First-principles data

According to PBEsol, SnGe5N8 (F-43m) has a V/N of 10.5 Å3/atom.
According to WC, Ca2Pt2Sn (Immm, orthorhombic) (remark: doubtful: it includes the strain energy of another functional's geometry) has an enthalpy of formation of -0.94 eV atom⁻¹.
According to r2SCAN+D3(BJ)-ATM, CaTlO6I (P312, trigonal) (on the lattice of BaTlO6I) has a lowest optical phonon frequency at Γ (imaginary shown as negative) of 18.09 cm-1, a mean high-frequency relative permittivity of 3.524 and a static refractive index n(0) averaged over directions of 1.877.
According to PBEsol, L12 TiPd3 has an enthalpy of formation of -0.67 eV atom⁻¹. Measurements on TiPd3 (P63/mmc) find a formation enthalpy of -260 kJ/mol, or -0.6737 eV/atom (powder, direct synthesis calorimetry).